First-principles data

| Compound | Symmetry | Theory | Remark | net spin moment [μB/atom] | measured |
|---|---|---|---|---|---|
| copper indium oxide Cu2InO4 | C2/m, No. 12 | DFT-r2SCAN | - | 0.0 | - |
| Ni2Ir | Immm | DFT-r2SCAN | - | 0.8 | - |
| Heusler Co2NbAl | Fm-3m | DFT-r2SCAN | - | 0.5 | saturation moment per atom = 0.3375 μB |
| NdCoSi | P4/nmm | DFT-r2SCAN | 4f moments left out | 0.0 | - |
| strontium cadmium phosphide Sr2CdP2 | Cmc21, No. 36 | r2SCAN+rVV10 | - | 0.0 | - |
| Ho3CuSi2 | Pnma | DFT-r2SCAN | 4f moments left out | 0.0 | - |
| Mo8BrF47 | I4mm, No. 107 | HSE06+D3 | - | 0.0 | - |
| CaAgMg28Cr2O32 | Fmm2, No. 42 | DFT-HSE06 | the magnetic order is undecided | 0.1 | - |
| FeSi4P4 | P1, No. 1 | DFT-r2SCAN | - | 0.0 | - |
| Ti-Cr compound Ti5Cr | Cmmm, No. 65 | DFT-r2SCAN | - | 0.0 | - |
| barium cobalt oxide BaCoO2 | Cmcm, No. 63 | DFT-r2SCAN | the magnetic order is undecided | 0.0 | - |
| CdSc2S4 | Fd-3m | r2SCANh | - | 0.0 | - |